Formula; Space group; System; Functional; Remark; Magnetization M [Bohr magnetons per atom]; experiment
orthorhombic gadolinium(III) fluoride; -; -; PBEsol+SOC; -; 1.74; saturation moment per atom = 1.75 μB (powder, 2 K, VSM magnetometry)
rhombohedral TlRuF6; #166; (11-20) slab, 3.9 Å thick film; PBEsol; -; 0.38; -
Ti2VSe6; C2/m; sheet, 2 layers; rVV10; -; 0.14; -
NaLi2CrO4; I-42m; (100) surface, 12.5 Å film; HISS; -; 0.12; -
monoclinic Ir5Fe; #8; (0 1 0) slab, 8.1 Å thick film; LDA; -; 0.47; -
orthorhombic CoUGe; #62; -; PBEsol+SOC; -; 0.31; saturation moment per atom = 0.02333 μB (orthorhombic TiNiSi-type, 2 K, magnetization)
tetragonal InPd2Tm2; #127; -; r2SCAN+SOC; -; 0.63; -
rhombohedral Cu2NiCo; #166; (11-20) slab, 3.7 Å thick film; r2SCAN+SOC; -; 0.62; -
cubic PtRhMnMg; #216; (1 1 0) slab, 8.6 Å thick film; LDA; -; 1.04; -
Fe2Pd6Au; Fmmm; (010) surface, 11.4 Å film; r2SCAN; -; 0.94; -
CaFeNiAs2; -; (100) film, about 8 Å thick, with P for the outermost As; r2SCAN; -; 0.55; -
monoclinic MnTiO4; #13; -; r2SCAN; not the ground state; 0.50; -